Simulation summary

r²SCAN+D3(BJ)-ATM gives cubic AgInC4N4 [P-43m, No. 215] an electron band mass of 2.56 m0.
When SrCl2 (Fm-3m) is measured, the volume is 28.30 Å³/atom (diffraction). r2SCAN meta-GGA gives SrCl2 [Pnma] a volume per atom of 30 Å³ per atom.
DFT-LDA gives tetragonal CaCoSn [P4/nmm, No. 129] a density of electronic states g(E) within roughly 0.2 eV on either side of the Fermi level of 0.863 states/eV per atom, a spin polarization near the Fermi level of 18.31 % and a maximum spin magnetic moment on a single atom of 0.399 Bohr magnetons.
PET-OMAD-S (machine-learned potential) gives GaAlN2 [P3m1] (at 6 GPa) a volume per atom of 11 Å³ per atom.